Computed values

| Compound | Space group | measured | Method | Remark | V/N [Å^3/atom] |
|---|---|---|---|---|---|
| Au2Co3Ru4 | #42 | - | HSEsol | not the ground state; doubtful: it relaxed to a cell whose proportions differ from the given one's by over 8% | 14 |
| gudmundite (FeSSb) | - | volume 16.59 Å³/atom (diffraction) | HSE06 hybrid DFT | - | 16 |
| Rh4Pd | Immm | - | r2SCAN+D3(BJ) | - | 14 |
| Pt2ScZn | #119 | - | SevenNet-0 (machine-learned potential) | - | 16 |
| Cu3Nb2O8 | #2 | - | HSE06 hybrid DFT | not the ground state | 12 |
| ordered Mg0.2Zn0.8Se0.8Te0.1S0.1 | #5 | - | HSE06 hybrid DFT | - | 24 |
| Bi2Cu2O2SSe | #99 | - | r2SCAN+rVV10 | - | 16 |
| Al2Ni | #12 | - | r2SCAN meta-GGA | - | 13 |